Crystal  Space group  Case  experiment  Theory  Calculated minimum direct band gap [eV]
Li2TlAsI6  R-3, No. 148  +2% uniaxial strain along [0001]  -  HSE06  2.776
Ruddlesden-Popper barium orthostannate  -  +1.6% biaxial strain in the (001) plane, other dimensions held  -  r2SCAN  3.568
BaSb2B2O7  R32, No. 155  -  -  r²SCAN+D3(BJ)-ATM  3.475
BaSr3Cl4I4  I4mm, No. 107  -  -  DD-r²SCANH  5.178
GaAlO3  R3m, No. 160  at 1 GPa  GaAlO3 (alloy, R-3c): band gap = 6.45 eV (film, XPS energy-loss onset)  M06-2X  8.073
K3RbBeAs2  R3m, No. 160  -  -  HSE06  1.593
InAl3Sb4  P-4m2  on the lattice of GaAl3Sb4  -  PBEsol  1.001
CsInBr3  Fm-3m, No. 225  -  -  HSE06  1.698
silver aluminum disulfide (AgAlS2)  P-4m2, No. 115  at 1 GPa  AgAlS2 (chalcopyrite, I-42d) at ambient pressure: band gap = 3.13 eV  HSE06  2.741
Ca2Zn3CdSe4Te2  P1  -  -  PBEsol  1.381
orthorhombic lanthanum tantalate  -  -  -  HSE06  5.119
GaBAs2  P3m1, No. 156  +2.4% biaxial strain in the (0001) plane  -  HSE06  0.655
Mg2SiO4  P-3m1  -  Mg2SiO4 (forsterite, Pnma): band gap = 8.4 eV (single crystal)  PBEsol  4.679
boron phosphide (BP)  P-6m2, No. 187  -1% uniaxial strain along [1-100]  BP (F-43m): smallest direct gap = 4.25 eV (film, photo- and electroreflectance)  GW (G0W0 from HSE06)  1.399
SnGeSiO6  P312, No. 149  -1.5% biaxial strain in the (0001) plane  -  optB88-vdW  2.286
zinc telluride (ZnTe)  -  -  band gap = 2.28 eV (298 K)  GW (G0W0 from r²SCAN)  2.436